Computed values

HSE06 predicts that the (11-20) surface of InGaAlAs3 (space group P3m1) (4.1 Å film) has an EA of 3.37 eV.
SCAN predicts that a freestanding sheet of Ge$_{2}$CO$_{2}$ (space group I$\bar{4}$m2, #119) (2 layers thick) has an EA of 5.73 eV.
HSE06 gives a (010)-oriented surface of lithium cobalt fluoride LiCoF$_{4}$ (space group P2$_{1}$/c, #14) (9.6-Å-thick slab) (remark: not the ground state) an EA of 6.67 eV.
HSE06 gives the (10$\bar{1}$0) Al$_{6}$As$_{5}$P surface (space group P31m, #157) (18.1-Å-thick slab) an EA of 3.61 eV.
When the (110) surface of ZnSe (F-43m) is measured, the electron affinity is 4.12 eV ((110) face, photoemission ionisation energy minus band gap). PBE predicts that a (110)-oriented surface of zinc selenide ZnSe (6.0-Å-thick slab) has an EA of 3.59 eV.
PBEsol predicts that a (110)-oriented surface of calcium hydride CaH$_{2}$ (space group Fm$\bar{3}$m, #225) (22.8-Å-thick slab) has an EA of 2.47 eV.
r2SCAN+rVV10 predicts that the (100) GaBP$_{2}$ surface (space group P$\bar{4}$m2, #115) (8.8-Å-thick slab) has an EA of 4.83 eV.
r2SCAN+D4 predicts that a freestanding sheet of ordered AlSe$_{0.5}$S$_{0.5}$ (space group P6$_{3}$mc, #186) (3 layers thick) has an EA of 4.15 eV.